Simulation summary

Formula	Space group	Case	Functional	Remark	Result	observed
ScZrTaO6	P42nm	-	MACE-MPA-0 (machine-learned potential)	-	C44 86.31 GPa; polycrystalline Poisson's ratio ν (Hill average) 0.298; aggregate compressional wave velocity V_P 7.173 km s⁻¹; shear sound speed (polycrystalline) 3.846 km s⁻¹; Debye temperature Θ_D from the average sound velocity 549.9 K	-
Ru2IrO6	P-3m1	(0001) plane strained biaxially by +1.6%	PBEsol+DMFT	-	largest long-lived d-shell local moment in the paramagnetic state 0.094 μ_B; largest instantaneous d-electron local moment 1.283 μ_B; effective mass enhancement 1.108	-
monoclinic AlNbO4	-	shear strain of +1.5% between the [100] and [010] directions	r2SCAN	doubtful	m_e* 1.36 mₑ	-
AuBe5-type UNi5	-	(001) plane strained biaxially by +3%	MACE-MPA-0 (machine-learned potential)	without LO-TO splitting	top zone-centre optical mode 321 cm^-1	-
MgGa2Te4	I422	pressurized to 6 GPa	LDA	-	average volume per atom 25.0 Å^3/atom	-
V2Pt3Zn	P4/mmm	(110) plane strained biaxially by +1.6%	r2SCAN	doubtful	maximum distance from Zn to its first-shell neighbors 2.774 angstrom	-
CoPtPdSi3	P4mm	-	r2SCAN	-	cell length a 2.896 angstrom; c lattice constant 9.210 angstrom; mass density 9.560 g/cm³; ⟨d_NN⟩ 2.516 angstrom; smallest first-neighbour distance of cobalt 2.403 angstrom; maximum distance from Co to its first-shell neighbors 2.414 angstrom	-
Ca4N2HCl	R-3m	-	PET-OMAD-S (machine-learned potential)	-	C44 36.89 GPa; polycrystalline Poisson's ratio ν (Hill average) 0.205; aggregate compressional wave velocity V_P 6.497 km s⁻¹; shear sound speed (polycrystalline) 3.959 km s⁻¹; Debye temperature Θ_D from the average sound velocity 506.9 K	-
BaGeTeO6	P-6c2	-	SevenNet-l3i5 (machine-learned potential)	-	average volume per atom 15.2 Å^3/atom	-
1T-NbS2	P-3m1	-1.5% uniaxial strain along [0001]	LDA	-	calculated E_gap 0.00 eV	unstrained NbS2 (P63/mmc): band gap = 0 eV (a metal, no gap)
Pt3Cu4	R3m	(10-10) plane strained biaxially by +3%	PET-OMAD-S (machine-learned potential)	-	average volume per atom 13.7 Å^3/atom	-
Cd2Pb2SbPAs2	P1	lattice parameters set to Mg2Pb2SbPAs2 values	r2SCAN	-	density of electronic states g(E) within roughly 0.4 eV on either side of the Fermi level 0.104 states/eV per atom	-
LiZrIrSi	F-43m	-	r2SCAN	-	formation energy per atom -0.91 eV/atom	-
CuReO4	I41cd	-	r²SCAN+D3(BJ)	-	formation energy per atom -1.42 eV/atom	-
Pt3S2Se2Te2	P3m1	+1.5% strain applied along the [11-20] axis	r²SCAN+rVV10	-	average volume per atom 21.5 Å^3/atom	-
Ni2V2O7	C2/c	-	HSE06	not the ground state; doubtful	hole effective mass m_h* harmonically averaged over directions 2.174 mₑ	-
Pt7Al	Fm-3m	-	PBEsol	-	average volume per atom 14.8 Å^3/atom	-
ZrSiTe	-	sheet, +2% uniaxial strain along a shortest lattice vector	r2SCAN	-	uniaxial stress (tension positive) 3.520 N/m	-
Sc3Fe2RuSi3	Amm2	-2.4% biaxial strain in the (001) plane	PBEsol	-	density of electronic states g(E) within roughly 0.2 eV on either side of the Fermi level 0.416 states/eV per atom; spin polarization around the Fermi energy 16.19 %; maximum local spin moment 0.313 μ_B; strain energy 15.30 meV/atom; mean in-plane stress σ_∥ (positive = tensile) -7.092 GPa	-
Rb2SBr4	I4/mmm	shear strain of +3% between the [100] and [001] directions	HSE06	-	m_e* 0.70 mₑ	-
3R-Lu2CCl2	-	pressurized to 3 GPa	PBEsol+D3(BJ)	-	m_e* 0.40 mₑ	-
Hf2TiCrN4	Imma	-	BEEF-vdW	doubtful: it includes the strain energy of another functional's geometry	formation energy per atom -1.31 eV/atom	-
CdTiN2	P3m1	-	PBEsol	-	average volume per atom 11.9 Å^3/atom	-
Pd7Al3	C2/m	(010) plane strained biaxially by -1.6%	r2SCAN	-	density of electronic states g(E) within roughly 0.2 eV on either side of the Fermi level 0.290 states/eV per atom; strain energy 5.150 meV/atom; mean in-plane stress σ_∥ (positive = tensile) -3.657 GPa	-
Nb2Pd4InGa	Pmmm	shear strain of +6.75% between the [001] and [100] directions	PBEsol	-	density of electronic states g(E) within roughly 0.2 eV on either side of the Fermi level 0.642 states/eV per atom; strain energy 21.10 meV/atom; σ_shear 6.261 GPa	-
Ca2MgAg4Ga3	P-4m2	-	r²SCAN+rVV10	-	density of electronic states g(E) within roughly 0.2 eV on either side of the Fermi level 0.443 states/eV per atom	-
Hg2SiGe2	Cm	-	r2SCAN	-	formation energy per atom 0.27 eV/atom	-
Hg2STe	Pmc21	-	HLE17	-	calculated E_gap 0.00 eV	-
MoCr3Al2C2	P3m1	+0.5% biaxial strain in the (10-10) plane	r2SCAN	-	average volume per atom 11.6 Å^3/atom	-
Co2NiCu	P21/m	-	PBEsol+DMFT	-	largest long-lived d-shell local moment in the paramagnetic state 0.975 μ_B; largest instantaneous d-electron local moment 1.632 μ_B; effective mass enhancement 2.413	-
Sn2C3	Imma	-	rVV10	without LO-TO splitting	top zone-centre optical mode 1019 cm^-1	-
delafossite AgInO2	R-3m	(11-20) plane strained biaxially by -3%	PBEsol	-	average volume per atom 14.2 Å^3/atom	unstrained AgInO2 (R-3m): volume = 14.63 Å³/atom (diffraction)